Crystal; Space group; Case; expt.; Functional; Remark; Result
NaCl-type stannous selenide; -; +0.75% biaxial strain parallel to (001); unstrained SnSe (orthorhombic, Pnma): band gap 0.9 eV; rev-vdW-DF2; -; calculated energy band gap 0.00 eV
LiAuPbAl; F-43m; -; -; PET-OMat-S (machine-learned potential); -; "C11 27.92 GPa; C12 50.06 GPa; C44 -15.86 GPa"
rhombohedral NaNbS₃; No. 161; -; -; SevenNet-0+D3(BJ) (machine-learned potential); without LO-TO splitting; ω_max(Γ) 467 cm^-1
beta-quartz silicon(IV) oxide; -; under 4 GPa; SiO2 (P3221) at ambient pressure: optical gap 9.65 eV (low-loss EELS onset); PBE0@PBE; -; calculated energy band gap 8.39 eV